We ran DFT-r2SCAN on Nb2AsP (Cm) (-1.5% uniaxial strain along [001]) and found that its V/N is 16.6 A^3/atom. We ran DFT-r2SCAN on Ta3Ir2PdGaAlIn (Pm) and found that its V/N is 16.2 A^3/atom. We ran PET-OMat-S (machine-learned potential) on BaCu4As2 (R-3m) (ε_biax = -1.6% in the (0001) plane) and found that its V/N is 17.8 A^3/atom. Measurements on unstrained BaCu4As2 (R-3m) find a volume of 18.09 Å³/atom (diffraction). We ran PET-OMAD-S (machine-learned potential) on Ti5Te4 (I4/m) and found that its V/N is 20.7 A^3/atom. When it is measured, the volume is 21.65 Å³/atom (diffraction). When LiBGeS4 (I-4) (ordered, space group I-4, 78% unlike pairs) is calculated with PET-OMat-S+D3(BJ) (machine-learned potential), the heat of formation is -0.70 eV atom⁻¹. When thiourea (CH4N2S) (Pnma) (1.5 GPa) is calculated with HSE06+D3, the calculated lowest direct bandgap is 4.482 eV. We ran DFT-PBEsol on Ba3SnO4 (Amm2) and found that its calculated energy band gap is 1.54 eV. When NpCuPO (P4/nmm) (+1.6% uniaxial strain along [001]) is calculated with DFT-HSE06, the average DOS within approximately ±0.2 eV of the Fermi level is 0.127 states/eV per atom, the spin polarisation in the vicinity of the Fermi level is 82.75 % and the largest local spin magnetic moment μ_spin is 2.670 μB. We ran PBEsol+D3 on Ca5Bi2O2 (P4/mmm) and found that its V/N is 23.1 A^3/atom. When chalcopyrite lithium selenogallate (lattice fixed to that of LiAlSe2) is calculated with DFT-PBEsol, the calculated energy band gap is 2.13 eV. In experiments on unstrained LiGaSe2 (I-42d), the band gap is 3.4 eV (powder, optical band gap). We ran DFT-PBEsol on CoNi5 (P-62m) and found that its a-axis lattice constant is 4.244 Å, its c lattice constant is 3.999 Å, its density is 9.382 g/cm³, its average nearest-neighbor distance is 2.446 Å, its minimum first-shell distance around Ni is 2.444 Å and its distance from nickel to the furthest atom in its first coordination sphere is 2.453 Å. We ran SG4 on Ti6Ga2Se (Fm-3m) and found that its compression modulus is 114 GPa. We ran AK13 on HgCd3Zn4Te8 (R3m) (+1.2% shear strain between [0001] and [1-100]) and found that its calculated lowest direct bandgap is 1.412 eV. We ran DFT-PBEsol on Ru7Co (Fm-3m) and found that its softest optical mode frequency at q = 0 (negative if unstable) is 111.6 cm⁻¹. When ordered KSbTe0.5Se1.5 (P1) is calculated with DFT-HSE06, the V/N is 36.2 A^3/atom. When monoclinic lanthanum tantalate is calculated with M06-SX, the calculated lowest direct bandgap is 5.699 eV. We ran DFT (LDA) on TiNi2Zn (P4/mmm) and found that its Debye characteristic temperature from elastic data is 385.0 K. We ran rSCAN on LiAgAl2Sn2Se8 (Imm2) (remark: doubtful: it includes the strain energy of another functional's geometry) and found that its heat of formation is -0.73 eV atom⁻¹. We ran SOGGA on In4AlN4Sb (R3m) (+2% biaxial strain in the (0001) plane, other dimensions held) and found that its average DOS within approximately ±0.2 eV of the Fermi level is 0.162 states/eV per atom. We ran M06-HF on ordered Sn0.25Si0.75BiS (P1) (remark: doubtful: the step to a band edge, which was taken from another method's bands, may not hold here) and found that its calculated lowest direct bandgap is 5.143 eV. We ran DFT-PBEsol on CaSnC2O6 (R-3) and found that its median energy of optical excitations is 7.142 eV. When BeO (P42/mnm) is calculated with Tersoff (force field), the V/N is 7.9 A^3/atom. In the lab, BeO (P42/mnm) shows a volume of 6.97 Å³/atom (diffraction). When TiCo5Al4 (P4/mmm) is calculated with DFT-PBEsol, the total magnetic moment per atom is 0.03 μ_B/atom. We ran DFT-r2SCAN on Sr2RhCoN (P4/mmm) and found that its compression modulus is 68 GPa. We ran DFT-PBEsol on Sr3LaRuZnO8 (Amm2) (ε_biax = +1.6% in the (100) plane) and found that its V/N is 13.8 A^3/atom. We ran PBEsol+D3(BJ) on bismuth triselenide (Bi2Se3) (P31c) (ε_biax = +1% in the (10-10) plane) and found that its effective mass of electrons is 0.25 mₑ. Measurements on unstrained Bi2Se3 (R-3m) find an electron mass of 0.16 m_e (density-of-states, from transport, extrapolated to band edge). We ran MS-PBEl on Mg3Be2Se3Te2 (R3m) (4 GPa) and found that its average DOS within approximately ±0.2 eV of the Fermi level is 0.057 states/eV per atom. We ran DFT-HSE06 on Pt2AgAuGa4 (Pm) (ε_biax = +1% in the (010) plane) and found that its average DOS within approximately ±0.2 eV of the Fermi level is 0.206 states/eV per atom, its strain energy is 1.231 meV atom⁻¹ and its mean in-plane stress (negative in compression) is 1.186 GPa. We ran DFT-r2SCAN on ordered Mg0.5Cd0.5S0.75Se0.25 (R3m) and found that its effective mass of electrons is 0.21 mₑ. When Ta3W2Mo3 (Imm2) (+0.5% biaxial strain in the (010) plane) is calculated with EAM (force field), the strain energy is 1.030 meV atom⁻¹ and the mean in-plane stress (negative in compression) is 1.973 GPa. We ran PET-MAD-S 1.6 (machine-learned potential) on ordered Sr0.5Ca0.5Mg2O3 (C2/m) (ε_biax = +1.5% in the (001) plane) and found that its strain energy is 4.541 meV atom⁻¹ and its mean in-plane stress (negative in compression) is 4.010 GPa. When In6GaP7 (R3) is calculated with SevenNet-l3i5+D3(BJ) (machine-learned potential), the elastic stiffness constant C44 is 32.41 GPa, the Poisson's ratio (Voigt–Reuss–Hill average) is 0.262, the Vickers hardness (empirical model) is 5.312 GPa, the longitudinal wave velocity of the polycrystalline aggregate is 4.825 km/s, the vt (polycrystal) is 2.742 km/s and the Debye characteristic temperature from elastic data is 311.5 K.